Computed values

## CrOF [Pmmn]
r²SCAN+U+rVV10 results
formation energy: -2.64 eV per atom

## Zr2Ca2O5Cl2 [I4/mmm]
r²SCAN+rVV10 results
formation energy: -3.45 eV per atom

## Ga31TlO48 [P1]
r²SCANh results
formation energy: -1.98 eV per atom

## Al6Ca5O14 [Cmc2_1]
hybrid DFT (HSE06) results
formation energy: -3.15 eV per atom

## ZnAlAsS [Pmn21]
hybrid DFT (HSE06) results
formation energy: -0.79 eV per atom

## Pb3SrS4 [Cmmm]
HSE06+D3 results
formation energy: -1.06 eV per atom

## CdRbBr3 [C2/c]
r²SCAN+rVV10 results
formation energy: -1.42 eV per atom
experimental value: CdRbBr3 (Pnma): formation enthalpy = -727 kJ/mol (by solution calorimetry)

## CdGeO3 ilmenite [R-3]
r²SCAN+U results
formation energy: -1.72 eV per atom

## Ga2Fe3 [R-3m]
DFT (r2SCAN) results
formation energy: -0.06 eV per atom

## Fe3ErGe2 [P6_3/mmc]
DFT (r2SCAN) results
formation energy: -0.37 eV per atom

## La4BaO6 [Cmcm]
DFT (r2SCAN) results
formation energy: -3.24 eV per atom

## Cs2SiSe4 [C2/m]
r²SCAN+rVV10 results
formation energy: -1.05 eV per atom